First-principles data

Ag2B2SeTe3 (C2) was studied in PET-OMat-S (machine-learned potential), where its volume equals 23.3 A^3/atom.
Within PET-OMAD-S (machine-learned potential), LiCuO (I4/mmm) is found to have a volume of 11.1 A^3/atom. Experimentally, it has a volume of 11.50 Å³/atom (diffraction).
Within LDA, cubic AlPt3 (Pm-3m) is found to have a volume of 14.2 A^3/atom.
monoclinic K3CsFr2Cl6 (C2/m) was studied in PBEsol, where its volume equals 36.2 A^3/atom.
Within r2SCAN, LuFeNO (P4/mmm) is found to have a volume of 11.8 A^3/atom.
tetragonal AlIn3P4 (I-42m) was studied in HSE06, where its volume equals 24.2 A^3/atom.
Within HSE06, InAl4P3As2 (Imm2) (-3.6% biaxial strain in the (001) plane) is found to have a volume of 21.5 A^3/atom.
B2 ZnY (Pm-3m) was studied in r2SCAN, where its volume equals 22.6 A^3/atom. Experiment gives it a volume of 22.90 Å³/atom (diffraction).
trigonal Ni9WCr2 (P-3m1) was studied in PBEsol, where its volume equals 11.1 A^3/atom.
tetragonal ScAgTe2 (P-4m2) was studied in LDA, where its volume equals 31.7 A^3/atom.
Li2PtAl (F-43m) was studied in r²SCAN+SOC, where its volume equals 13.5 A^3/atom. As measured, it has a volume of 13.47 Å³/atom (diffraction).
Within r2SCAN, hexagonal AlCsSi (P-6m2) is found to have a volume of 32.7 A^3/atom.
cubic Zn3BeS4 (P-43m) ([001] axis strained uniaxially by +1.6%) was studied in PET-OMat-S (machine-learned potential), where its volume equals 18.7 A^3/atom.
Within PBEsol, La6LuScO2 (Fm-3m) is found to have a volume of 25.8 A^3/atom.
Within OFR2, orthorhombic NiZr2Sb (Amm2) is found to have a volume of 19.4 A^3/atom.
hexagonal Sn2Cu2Pt (P-6m2) was studied in MS0, where its volume equals 17.8 A^3/atom.
tetragonal Ni3RuSi2 (P4mm) was studied in HSE06, where its volume equals 11.5 A^3/atom.
Within PBEsol, triclinic SnZnCu2S3Se (P1) is found to have a volume of 20.2 A^3/atom.
Within HSE06, tetragonal YLa2Ag (P4/mmm) is found to have a volume of 31.7 A^3/atom.
orthorhombic Ta4Ti2ZrHfGe4 (Amm2) was studied in PBEsol, where its volume equals 17.4 A^3/atom.
stannite SnCu2BeS4 was studied in r2SCAN, where its volume equals 18.3 A^3/atom.
tetragonal AlZrY (P4/nmm) was studied in HSE06, where its volume equals 25.0 A^3/atom.
Within HISS, MgCdZnO3 (P-3m1) is found to have a volume of 10.5 A^3/atom.
body-centered cubic W ([111] axis strained uniaxially by +1%) was studied in r2SCAN, where its volume equals 16.0 A^3/atom. In experiments on unstrained W (Im-3m), the volume is 15.85 Å³/atom (298 K, diffraction).